{"compound": "CsCl-type HfOs", "method": "DFT-PBEsol", "volume [Å³/atom]": 16.7, "experiment": "volume 16.99 Å³/atom (diffraction)"}
{"compound": "B1 LaTe", "method": "PET-OMat-S (machine-learned potential)", "volume [Å³/atom]": 34.1, "experiment": "volume 33.11 Å³/atom (diffraction)"}
{"compound": "cubic Rb2S", "method": "PET-MAD-S 1.6+D3(BJ) (machine-learned potential)", "volume [Å³/atom]": 38.0, "experiment": "volume 37.31 Å³/atom (diffraction)"}
{"compound": "zinc-blende BP", "space_group": "F-43m", "system": "at 5 gigapascals", "method": "DFT-r2SCAN", "volume [Å³/atom]": 11.3, "experiment": "BP (F-43m) at ambient pressure: volume 11.68 Å³/atom (diffraction)"}